Simulation summary

| compound | symmetry | system | theory | remark | result | measured |
|---|---|---|---|---|---|---|
| tetragonal HfZr<sub>2</sub>Se<sub>6</sub> | I4/mmm | - | DFT-PBE | doubtful | density of states within about 0.2 eV of the Fermi level 0.351 states/eV per atom | - |
| CsCl-type CsAu | Pm-3m | - | DFT (LDA) | - | volume 31.0 Å³ per atom | volume = 38.60 Å³/atom (293 K, diffraction) |
| GeSi5N8 | Pm | +2% biaxial strain in the (001) plane, other dimensions held | HSE06@PBE | - | calculated smallest direct gap 5.479 eV | - |
| orthorhombic ordered Hf<sub>0.25</sub>Ti<sub>0.75</sub>O<sub>2</sub> | C222 | uniaxial [100] strain of +0.75% | DFT-HSE06 | - | calculated band gap 3.74 eV | - |
| SnSi4 | C2/m | - | DFT-PBE | - | calculated band gap 0.28 eV | - |
| 4H-SiC | - | uniaxial [0001] strain of -2.4% | Tersoff (force field) | without LO-TO splitting | top optical phonon 1018 cm⁻¹ | unstrained SiC (3-layer polytype, F-43m): highest zone-centre phonon = 795 cm⁻¹ (Raman) |
| rhombohedral Na<sub>2</sub>Li<sub>2</sub>OSe | R3m | - | DFT-PBEsol | - | calculated smallest direct gap 1.620 eV | - |
| tetragonal KScNb<sub>2</sub>O<sub>6</sub> | P4/mmm | - | DFT-r2SCAN | - | energy of formation -2.69 eV per atom | - |
| In2GaAsSb2 | P3m1 | +1% uniaxial strain along [1-100] | PET-OMat-S (machine-learned potential) | - | energy relative to the unstrained cell 0.587 meV/atom; uniaxial stress, positive in tension 0.579 GPa | - |
| löllingite-type RuAs<sub>2</sub> | - | uniaxial [010] strain of +1% | WC | - | energy relative to the unstrained cell 1.832 meV/atom; uniaxial stress, positive in tension 3.445 GPa | - |
| orthorhombic Hf<sub>3</sub>Zr<sub>4</sub>Pb | Pmm2 | - | MACE-MPA-0 (machine-learned potential) | - | volume 23.1 Å³ per atom | - |
| vacancy-ordered double perovskite Rb<sub>2</sub>TiCl<sub>6</sub> | - | - | rSCAN | - | calculated band gap 2.45 eV | - |